Q: What does PET-OMAD-S (machine-learned potential) give for HgZn3S4 (space group P3m1)?
A: The mean κ_lat (T = 300 K) is 3.461 W/mK, the κ_lat ⊥ c at 300 K is 4.345 W/mK, the lattice contribution to the c-axis thermal conductivity at 300 K is 1.691 W/mK and the mean κ_lat of the monoisotopic crystal at T = 300 K is 3.612 W/mK.

Q: What does PET-OMat-S (machine-learned potential) give for GaAl3N4 (space group C2/m) (-3% biaxial strain in the (001) plane)?
A: The mean κ_lat (T = 300 K) is 22.76 W/mK and the mean κ_lat of the monoisotopic crystal at T = 300 K is 22.92 W/mK.

Q: What does PET-MAD-S 1.6 (machine-learned potential) give for In₂AlN₃ (space group P3m1) (biaxially strained by -2% in the (0001) plane)?
A: The mean κ_lat (T = 300 K) is 64.75 W/mK, the κ_lat ⊥ c at 300 K is 73.34 W/mK, the lattice contribution to the c-axis thermal conductivity at 300 K is 47.59 W/mK and the mean κ_lat of the monoisotopic crystal at T = 300 K is 65.23 W/mK.

Q: What does PET-MAD-S 1.6+D3(BJ) (machine-learned potential) give for 1T-HfS₂ (space group P-3m1)?
A: The mean κ_lat (T = 300 K) is 11.63 W/mK, the κ_lat ⊥ c at 300 K is 16.44 W/mK, the lattice contribution to the c-axis thermal conductivity at 300 K is 2.004 W/mK and the mean κ_lat of the monoisotopic crystal at T = 300 K is 11.73 W/mK.

Q: What does PET-OMat-S (machine-learned potential) give for CdTe (+2% strain applied along the [001] axis)?
A: The mean κ_lat (T = 300 K) is 5.872 W/mK, the κ_lat ⊥ c at 300 K is 5.814 W/mK, the lattice contribution to the c-axis thermal conductivity at 300 K is 5.987 W/mK and the mean κ_lat of the monoisotopic crystal at T = 300 K is 5.973 W/mK.
Experimentally, unstrained CdTe (F-43m) has a thermal conductivity of 6.28 W/(m K) (lattice part) and a thermal conductivity of 7.5 W/(m K) (300 K). Experimentally, unstrained CdTe (sphalerite, F-43m) has a thermal conductivity of 5.85 W/(m K) (300 K).

Task: estimate the PET-OMAD-S (machine-learned potential) result for Y₂O₂Te (space group I4/mmm) (biaxially strained by -0.8% in the (110) plane).
Answer: mean κ_lat (T = 300 K) 12.43 W/mK, κ_lat ⊥ c at 300 K 15.54 W/mK, lattice contribution to the c-axis thermal conductivity at 300 K 6.207 W/mK and mean κ_lat of the monoisotopic crystal at T = 300 K 12.69 W/mK

Q: What does PET-MAD-S 1.6 (machine-learned potential) give for ordered Sn₀.₁₂₅Ge₀.₇₅Si₀.₁₂₅ (space group P3m1)?
A: The mean κ_lat (T = 300 K) is 26.11 W/mK, the κ_lat ⊥ c at 300 K is 29.71 W/mK, the lattice contribution to the c-axis thermal conductivity at 300 K is 18.91 W/mK and the mean κ_lat of the monoisotopic crystal at T = 300 K is 28.89 W/mK.

Q: What does PET-OMAD-S (machine-learned potential) give for GaSb (+3.6% shear deformation between [001] and [110])?
A: The mean κ_lat (T = 300 K) is 26.03 W/mK and the mean κ_lat of the monoisotopic crystal at T = 300 K is 26.62 W/mK.
As measured, unstrained GaSb (F-43m) has a thermal conductivity of 40 W/(m K) (300 K).

Q: What does PET-MAD-S 1.6 (machine-learned potential) give for ZnAl₂Te₄ (space group Fd-3m)?
A: The mean κ_lat (T = 300 K) is 4.995 W/mK and the mean κ_lat of the monoisotopic crystal at T = 300 K is 5.082 W/mK.

Task: estimate the DFT-PBEsol result for SnSi₂C₃ (space group Imm2).
Answer: mean κ_lat (T = 300 K) 130.2 W/mK and mean κ_lat of the monoisotopic crystal at T = 300 K 154.8 W/mK

Q: What does PET-OMat-S (machine-learned potential) give for YCuTe2 (space group P2/m)?
A: The mean κ_lat (T = 300 K) is 1.534 W/mK and the mean κ_lat of the monoisotopic crystal at T = 300 K is 1.538 W/mK.

Q: What does PET-OMAD-S (machine-learned potential) give for ordered Si₀.₄Ge₀.₆ (space group Imma)?
A: The mean κ_lat (T = 300 K) is 36.50 W/mK and the mean κ_lat of the monoisotopic crystal at T = 300 K is 41.93 W/mK.

Task: estimate the PET-OMAD-S (machine-learned potential) result for orthorhombic SnS (space group Pnma) (remark: doubtful: it relaxed to a cell whose proportions differ from the given one's by over 8%).
Answer: mean κ_lat (T = 300 K) 1.799 W/mK and mean κ_lat of the monoisotopic crystal at T = 300 K 1.817 W/mK
Measurements on it find a thermal conductivity of 2.42 W/(m K) (single crystal, 300 K, light flash and DSC).

Task: estimate the DFT-PBEsol result for CdCN₂ (space group R-3m).
Answer: mean κ_lat (T = 300 K) 6.314 W/mK, lattice contribution to the c-axis thermal conductivity at 300 K 7.770 W/mK and mean κ_lat of the monoisotopic crystal at T = 300 K 6.365 W/mK

Task: estimate the PET-OMat-S (machine-learned potential) result for BeO (space group P42/mnm) (at 5 GPa).
Answer: mean κ_lat (T = 300 K) 217.2 W/mK, κ_lat ⊥ c at 300 K 170.9 W/mK, lattice contribution to the c-axis thermal conductivity at 300 K 309.9 W/mK and mean κ_lat of the monoisotopic crystal at T = 300 K 219.3 W/mK
As measured, BeO (P63mc) at ambient pressure has a thermal conductivity of 370 W/(m K) (300 K) and a thermal conductivity of 2.5 W/(cm K) (approximate). As measured, BeO (bromellite, P63mc) at ambient pressure has a thermal conductivity of 370 W/(m K) (in the basal plane).

Q: What does PET-MAD-S 1.6 (machine-learned potential) give for ZnGeAs₂ (space group P-4m2)?
A: The mean κ_lat (T = 300 K) is 26.95 W/mK, the κ_lat ⊥ c at 300 K is 28.41 W/mK, the lattice contribution to the c-axis thermal conductivity at 300 K is 24.03 W/mK and the mean κ_lat of the monoisotopic crystal at T = 300 K is 28.32 W/mK.
Experiment gives ZnGeAs2 (I-42d) a thermal conductivity of 11 W/(m K) (300 K). Experiment gives ZnGeAs2 (chalcopyrite, I-42d) a thermal conductivity of 0.114 W/(cm K).

Task: estimate the DFT (r2SCAN) result for LiBa₂AgP₂ (space group P-6m2) (remark: doubtful: two programs disagree under PBEsol).
Answer: mean κ_lat (T = 300 K) 2.562 W/mK, κ_lat ⊥ c at 300 K 2.753 W/mK, lattice contribution to the c-axis thermal conductivity at 300 K 2.181 W/mK and mean κ_lat of the monoisotopic crystal at T = 300 K 2.588 W/mK

Task: estimate the DFT (r2SCAN) result for wurtzite CdS (space group P63mc).
Answer: mean κ_lat (T = 300 K) 14.75 W/mK, κ_lat ⊥ c at 300 K 14.61 W/mK, lattice contribution to the c-axis thermal conductivity at 300 K 15.03 W/mK and mean κ_lat of the monoisotopic crystal at T = 300 K 15.54 W/mK
In the lab, it shows a thermal conductivity of 15.9 W/(m K) (287 K), a thermal conductivity of 14 W/(m K) (greenockite, in the basal plane) and a thermal conductivity of 20 W/(m K) (along c, 300 K).

Task: estimate the DFT-PBEsol result for ordered Al₀.₇₅In₀.₂₅N (space group P-43m).
Answer: mean κ_lat (T = 300 K) 93.42 W/mK and mean κ_lat of the monoisotopic crystal at T = 300 K 94.04 W/mK

Task: estimate the DFT-PBEsol result for RbAlSi (space group P6₃/mmc) (remark: doubtful: two programs disagree under PBEsol).
Answer: mean κ_lat (T = 300 K) 6.727 W/mK, κ_lat ⊥ c at 300 K 9.247 W/mK, lattice contribution to the c-axis thermal conductivity at 300 K 1.689 W/mK and mean κ_lat of the monoisotopic crystal at T = 300 K 6.784 W/mK

Task: estimate the PET-OMat-S (machine-learned potential) result for fluorite CaF₂ (-1.5% strain applied along the [110] axis).
Answer: mean κ_lat (T = 300 K) 7.394 W/mK and mean κ_lat of the monoisotopic crystal at T = 300 K 7.421 W/mK
Experiment gives unstrained CaF2 (cubic, Fm-3m) a thermal conductivity of 9.71 W/(m K) (single crystal, 309 K).

Q: What does PET-MAD-S 1.6 (machine-learned potential) give for GaAl2BP4 (space group P3m1)?
A: The mean κ_lat (T = 300 K) is 23.64 W/mK, the κ_lat ⊥ c at 300 K is 26.39 W/mK, the lattice contribution to the c-axis thermal conductivity at 300 K is 18.13 W/mK and the mean κ_lat of the monoisotopic crystal at T = 300 K is 24.03 W/mK.

Q: What does PET-OMat-S+D3(BJ) (machine-learned potential) give for CdZn2SSe2 (space group Imm2)?
A: The mean κ_lat (T = 300 K) is 8.790 W/mK and the mean κ_lat of the monoisotopic crystal at T = 300 K is 9.065 W/mK.

Task: estimate the DFT (r2SCAN) result for B₂AsP (space group R3m) (superlattice with 4/4 periodicity).
Answer: mean κ_lat (T = 300 K) 298.7 W/mK, κ_lat ⊥ c at 300 K 400.3 W/mK, lattice contribution to the c-axis thermal conductivity at 300 K 95.37 W/mK and mean κ_lat of the monoisotopic crystal at T = 300 K 323.7 W/mK